Computed values

BiAlO3 (R3m), ε_biax = -3% in the (0001) plane
functional: PBE
a-axis lattice constant: 5.258 Å
c: 6.858 Å
theoretical density: 8.615 g/cm3
⟨d_NN⟩: 1.944 Å
shortest Al nearest-neighbour distance: 1.854 Å
largest Al–ligand distance in the first coordination shell: 1.956 Å
lab value: unstrained BiAlO3 (perovskite, R3c): density 8.201 g/cm³ (from unit-cell volume)

strontium titanate (P6_3/mmc), -1% [1-100] uniaxial strain
functional: r2SCAN
a-axis lattice constant: 5.539 Å
c: 13.77 Å
theoretical density: 4.963 g/cm3
⟨d_NN⟩: 2.078 Å
shortest Sr nearest-neighbour distance: 2.639 Å
largest Sr–ligand distance in the first coordination shell: 2.888 Å
lab value: unstrained SrTiO3 (Pm-3m): density 5.122 g/cm³ (293 K)

GaAl2N3 (Cm), +1.5% biaxial strain in the (010) plane
functional: PBEsol
a-axis lattice constant: 11.65 Å
cell parameter along the b axis: 3.109 Å
c: 7.531 Å
theoretical density: 4.173 g/cm3
⟨d_NN⟩: 1.912 Å
shortest Al nearest-neighbour distance: 1.899 Å

MoReS3Te (P3m1), ε_biax = -1% in the (0001) plane
functional: PBE+D3(BJ)
a-axis lattice constant: 3.144 Å
c: 12.76 Å
theoretical density: 7.693 g/cm3
⟨d_NN⟩: 2.450 Å
shortest Re nearest-neighbour distance: 2.349 Å
largest Re–ligand distance in the first coordination shell: 2.349 Å

Ni2Ag2F7 (C2/m)
functional: PBE+U
a-axis lattice constant: 12.97 Å
cell parameter along the b axis: 7.296 Å
c: 7.403 Å
conventional-cell β: 124.8 degrees

In2GaAl3N6 (Cm), +2.4% [100] uniaxial strain
functional: PBEsol
a-axis lattice constant: 12.29 Å
cell parameter along the b axis: 3.230 Å
c: 7.674 Å
theoretical density: 5.234 g/cm3
⟨d_NN⟩: 1.946 Å
shortest N nearest-neighbour distance: 1.886 Å

HfPdSe4 (P2/m), ε_biax = +2% in the (100) plane
functional: rev-vdW-DF2
a-axis lattice constant: 5.745 Å
cell parameter along the b axis: 3.827 Å
c: 6.292 Å
theoretical density: 7.213 g/cm3
⟨d_NN⟩: 2.597 Å
shortest Hf nearest-neighbour distance: 2.662 Å

Li16Nb2N8O (R-3)
functional: PBE
a-axis lattice constant: 5.976 Å
c: 25.46 Å
theoretical density: 2.688 g/cm3
⟨d_NN⟩: 2.011 Å
shortest O nearest-neighbour distance: 1.967 Å
largest O–ligand distance in the first coordination shell: 2.041 Å
lab value: a = 5.984 Å (single crystal, single-crystal diffraction)

In2AlPSb2 (Cm), ε_biax = +0.8% in the (001) plane
functional: PBE
a-axis lattice constant: 14.73 Å
cell parameter along the b axis: 4.440 Å
c: 12.41 Å
theoretical density: 4.788 g/cm3
⟨d_NN⟩: 2.655 Å
shortest P nearest-neighbour distance: 2.443 Å

Ag2AuCl3 (P-3m1)
functional: PBEsol
a-axis lattice constant: 3.911 Å
c: 9.151 Å
theoretical density: 7.109 g/cm3
⟨d_NN⟩: 2.723 Å

Mg3ZnO4 (R-3m)
functional: PBE
a-axis lattice constant: 3.022 Å
c: 29.55 Å
theoretical density: 4.313 g/cm3
⟨d_NN⟩: 2.127 Å
shortest O nearest-neighbour distance: 2.114 Å
largest O–ligand distance in the first coordination shell: 2.166 Å

titanium monosilicide (Cmmm), ε_biax = +2.4% in the (100) plane
functional: PBEsol
a-axis lattice constant: 3.527 Å
cell parameter along the b axis: 4.225 Å
c: 3.876 Å
theoretical density: 4.368 g/cm3
⟨d_NN⟩: 2.620 Å
shortest Si nearest-neighbour distance: 2.620 Å
lab value: unstrained TiSi (Pnma): density 4.32 g/cm³ (X-ray)

Nb5N6 (P6_3/mcm), ε_biax = -3% in the (0001) plane
functional: r2SCAN
a-axis lattice constant: 5.053 Å
c: 10.59 Å
theoretical density: 7.778 g/cm3
⟨d_NN⟩: 2.127 Å
shortest N nearest-neighbour distance: 2.117 Å
largest N–ligand distance in the first coordination shell: 2.171 Å
lab value: unstrained Nb5N6 (P63/mcm): a = 5.193, c = 10.38 Å (diffraction)

marcasite-type ruthenium diarsenide (Pnnm), +1.5% [010] uniaxial strain
functional: PBEsol
a-axis lattice constant: 5.404 Å
cell parameter along the b axis: 6.262 Å
c: 2.966 Å
theoretical density: 8.303 g/cm3
⟨d_NN⟩: 2.457 Å
shortest Ru nearest-neighbour distance: 2.457 Å
lab value: RuAs2 (Pnnm): a = 5.41, b = 6.17 Å (on the paper's own axes); unstrained RuAs2 (marcasite, Pnnm): density 8.25 g/cm³ (from X-ray cell)

TiNb2N3 (I4/mmm)
functional: PBE
a-axis lattice constant: 3.091 Å
c: 13.09 Å
theoretical density: 7.323 g/cm3
⟨d_NN⟩: 2.148 Å

SbFeO3 (R3m)
functional: LDA
a-axis lattice constant: 5.366 Å
c: 6.738 Å
theoretical density: 6.689 g/cm3
⟨d_NN⟩: 1.927 Å
shortest O nearest-neighbour distance: 1.886 Å
largest O–ligand distance in the first coordination shell: 2.093 Å